{"formula": "monoclinic FeKS2", "sg": "C2/c, No. 15", "case": "transition: Néel", "xc": "r²SCAN linear response, Monte Carlo", "T_N (linear response) [K]": 310, "expt.": "Néel temperature = 250 K (by neutron diffraction and heat capacity)"}
{"formula": "tetragonal CuO", "sg": "I4/mmm, No. 139", "xc": "r²SCAN linear response, Monte Carlo", "T_N (linear response) [K]": 262, "expt.": "CuO (monoclinic, C2/c): Néel temperature = 230 K (ceramic, upper transition TN2, to incommensurate spiral phase; collinear phase below about 213 K, dielectric and heat capacity)"}
{"formula": "tetragonal HO2SrV", "sg": "P4/mmm, No. 123", "xc": "r²SCAN linear response, Monte Carlo", "T_N (linear response) [K]": 463, "expt.": "Néel temperature = 378 K"}
{"formula": "tetragonal AsFeNTh", "sg": "P4/nmm, No. 129", "xc": "r²SCAN linear response, Monte Carlo", "T_N (linear response) [K]": 223}
{"formula": "CsTiCl4", "sg": "Cmcm", "xc": "r²SCAN linear response, Monte Carlo", "T_N (linear response) [K]": 41}
{"formula": "monoclinic GaLa2MoO6", "sg": "P21/c, No. 14", "case": "transition: Néel", "xc": "r²SCAN linear response, Monte Carlo", "T_N (linear response) [K]": 300}
{"formula": "orthorhombic Fe2O5Sr2", "sg": "Cmmm, No. 65", "xc": "r²SCAN linear response, Monte Carlo", "T_N (linear response) [K]": 779, "expt.": "Fe2O5Sr2 (Ima2): Néel temperature = 700 K"}
{"formula": "tetragonal BaMnP2Zn", "sg": "P42/mmc, No. 131", "xc": "r²SCAN linear response, Monte Carlo", "T_N (linear response) [K]": 499}